Computed values

With PBEsol, we obtain for Rb2Mg2AsSb [P4mm, No. 99] a bulk modulus B of 24 GPa.
Calculations on the calcium gold antimonide CaAu4Sb [F-43m, No. 216] with PET-OMat-S (machine-learned potential) yield a bulk modulus B of 91 GPa.
With PBEsol, we obtain for α-GaF3 a bulk modulus B of 38 GPa. Experiment gives it a bulk modulus of 28 GPa (powder, angle-dispersive X-ray diffraction up to 10 GPa).
With PET-OMAD-S (machine-learned potential), we obtain for Sc3In2N5 [R-3m] a bulk modulus B of 190 GPa.